When In3GaAlSb5 (Imm2) is calculated with r²SCAN, the volume is 33 Å³/atom.
We ran LDA on Fe5In intermetallic (P-3m1) and found that its volume is 12 Å³/atom.
We ran PET-MAD-S 1.6 (machine-learned potential) on cadmium tin arsenide (CdSnAs2) (Ama2) (+0.75% biaxial strain in the (001) plane) and found that its volume is 29 Å³/atom.
We ran GGA-PBEsol on Ag4 Ge2 Mn1 Ni1 S8 (Amm2) and found that its volume is 20 Å³/atom.
We ran r²SCAN on stannite CuMn2InSe4 (+0.5% uniaxial strain along [110]) and found that its volume is 25 Å³/atom.
When yttrium scandium gallium nitride (Y6ScGaN8) (P2/m) is calculated with GGA-PBEsol, the volume is 13 Å³/atom.
When HfVIr6 intermetallic (Fm-3m) is calculated with r²SCAN, the volume is 15 Å³/atom.
When orthorhombic SrCuO2 (at 10 GPa) is calculated with r²SCAN, the volume is 13 Å³/atom.
When cesium gold fluoride (CsAuF4) (P4/mmm) is calculated with SevenNet-0 (machine-learned potential), the volume is 21 Å³/atom.
We ran HSE on Ge1 Pb3 Se4 (R-3m) and found that its volume is 27 Å³/atom.
When Al1 La4 N1 O8 Si1 (P21/c) is calculated with MACE-MPA-0 (machine-learned potential), the volume is 16 Å³/atom.
When In5Sn3 intermetallic (P4/mmm) is calculated with TM, the volume is 25 Å³/atom.
When Nb1 S2 Se4 Sn2 (P3m1) (-2.4% biaxial strain in the (0001) plane) is calculated with SCAN+rVV10, the volume is 23 Å³/atom.
We ran r²SCAN on Br1 K1 O3 (P21/m) and found that its volume is 18 Å³/atom. Experiment gives Br1 K1 O3 (R3m) a volume of 16.95 Å³/atom (diffraction).
We ran GGA-PBEsol on cesium indium chloride (Cs2InCl5) (P4/mmm) and found that its volume is 35 Å³/atom.
When Hf2 N1 O1 Zr6 (Fm-3m) (-1% uniaxial strain along [110]) is calculated with r²SCAN, the volume is 19 Å³/atom.
We ran PET-OMAD-S (machine-learned potential) on Ta4W2Mo3 intermetallic (P-3m1) and found that its volume is 16 Å³/atom.
We ran HSE on Ba5 O1 S1 Sb2 (P4/mmm) and found that its volume is 36 Å³/atom.
When W3Au (Pm-3n) is calculated with r²SCAN, the volume is 16 Å³/atom.
We ran PET-OMat-S (machine-learned potential) on TaNb6WC4 (P3m1) and found that its volume is 14 Å³/atom.
We ran GGA-PBEsol on Ni2SiGe (Fm-3m) (at 4 GPa) and found that its volume is 12 Å³/atom.
We ran vdW-DF on titanium cobalt germanide (TiCo6Ge6) (P6/mmm) (-2.25% uniaxial strain along [0001]) and found that its volume is 14 Å³/atom.
We ran GGA-PBEsol on Cu5Zn2Ga intermetallic (I4/mmm) (+3.6% uniaxial strain along [110]) and found that its volume is 12 Å³/atom.
We ran GGA-PBEsol on silver cadmium tin telluride (Ag2CdSnTe4) (I-42m) (+1% uniaxial strain along [001]) and found that its volume is 33 Å³/atom.
We ran MACE-MPA-0 (machine-learned potential) on Ge1 Si5 (Fmm2) and found that its volume is 22 Å³/atom.
When Ti3Nb4N7 (R-3m) (at 6 GPa) is calculated with PET-OMat-S (machine-learned potential), the volume is 10 Å³/atom.
We ran GGA-PBEsol on Ta7W (C2/m) and found that its volume is 17 Å³/atom.
We ran PET-OMat-S (machine-learned potential) on Ge3 Si3 Sn4 (Imm2) (-1.5% biaxial strain in the (001) plane) and found that its volume is 27 Å³/atom.
When ZrMnNi6 (P4/mmm) is calculated with MACE-MPA-0 (machine-learned potential), the volume is 12 Å³/atom.
When BaAgCu2 intermetallic (R-3m) is calculated with r²SCAN+SOC, the volume is 23 Å³/atom.
When zirconium hafnium nitride (ZrHf2N) (P4/nmm) is calculated with vdW-DF2, the volume is 18 Å³/atom.
We ran rVV10 on tin tungsten selenide (SnWSe4) (C2/m) and found that its volume is 25 Å³/atom.